First-principles data

In the lab, SiO2 (P42/mnm) at ambient pressure shows an optical gap of 8.75 eV (single crystal, 290 K, optical absorption threshold). With GW (G0W0@PBE), we obtain for stishovite (silicon dioxide) (under an applied pressure of 5 GPa) a computed smallest direct gap of 8.238 eV.

Calculations on lead metaantimonate (P-31m) (+2% equibiaxial strain in (0001)) with GLLB-SC yield a computed smallest direct gap of 3.432 eV.

Calculations on ordered Sc0.5In0.5N (R-3m) with GW (G0W0@PBE) yield a computed smallest direct gap of 3.391 eV.

Experimentally, KBr (Fm-3m) at ambient pressure has a band gap of 7.4 eV. Calculations on rock-salt potassium bromide (Fm-3m) (under an applied pressure of 3 GPa) with GW (G0W0@LDA) yield a computed smallest direct gap of 7.328 eV.